First-principles data

formula  space group  case  method  remark  result  expt.
CaLa2Te4  I-42d  -  DFT-PBEsol  -  E_form -1.62 eV per atom  -
VPtS2Se2  -  sheet  DFT-PBE  -  D(E) averaged from about 0.2 eV below to about 0.2 eV above EF 0.368 states/eV per atom; spin polarisation of the electronic states near the Fermi level 82.71 %; maximum atom-resolved spin moment 1.153 μB  -
Ga3As2Sb  Cm  uniaxial [001] strain of +1.6%  DFT-PBE  -  longest Ga–X distance (X = first-shell neighbor) 2.683 Å; mean strain normal to the load axis -0.353 %  -
Bi2Mg2Sr  P-3m1  -  HSE06@PBE  -  calculated direct band gap 1.037 eV  -
AlYO3  R-3c  R3c symmetry prior to optimization  GW (G₀W₀@PBEsol)  -  calculated band gap Eg 7.26 eV  -
AlMn3C  Pm-3m  ferromagnetic  WC  -  atomic volume 10.7 Å³/atom  -
TlAgZrMg  F-43m  -  DFT (LDA)  -  E_form -0.13 eV per atom  -
WTe2  -  2D sheet, at the lattice parameters of SnTe2  AM05  doubtful  WF 4.76 eV  -
Sb  Pm-3m  under 3 GPa pressure  DFT (LDA)  -  mean Fermi velocity ⟨vF⟩ 16.24 10⁵ m/s  -
ZrSeTe  P-6m2  +2% uniaxial strain along [11-20]  PBE+D3(BJ)  -  E_strained − E_unstrained 1.582 meV/atom; axial stress under uniaxial loading (tensile positive) 1.040 GPa  -
HfTi2CN2  Imm2  uniaxial [100] strain of -1%  DFT-PBE  -  D(E) averaged from about 0.2 eV below to about 0.2 eV above EF 0.355 states/eV per atom  -
Zn3MnSeTe3  Amm2  under 4 GPa pressure  TASK  -  net spin moment 0.62 μB/atom  -
MoFeBa2O6  P4/mmm  P4/mmm ordering, 33% unlike pairs  PBE+U  -  net spin moment 0.45 μB/atom  MoFeBa2O6 (Fm-3m): saturation moment per atom 0.36 μB (powder, SQUID magnetometry)
GeSe  -  2D sheet, uniaxially strained by +0.8% along a shortest lattice vector  DFT-PBEsol  -  IP 4.34 eV  -
As3In2GaSe6Te3  -  2D sheet, at the lattice parameters of Sb3In2GaSe6Te3  DFT-PBEsol  doubtful  CBM depth below vacuum 4.39 eV  -
novgorodovaite (CaCH2O3Cl)  -  (001)-plane biaxial strain: -1.5%, cell clamped out of plane  DFT-r2SCAN  -  E_strained − E_unstrained 3.620 meV/atom; average in-plane stress (σxx + σyy)/2 (tensile > 0) -2.877 GPa  -